Simulation summary

At the LDA level, ditin trisulfide (C2/m, #12) shows a mean atomic volume of 22 Å3/atom. Experimentally, Sn2S3 (Pnma) has a volume of 23.28 Å³/atom (diffraction).

According to PBEsol, NiCu2 (I4/mmm, #139) (-1.6% strain applied along the [110] axis) (remark: without LO-TO splitting) has a highest Γ-point phonon frequency of 261 1/cm.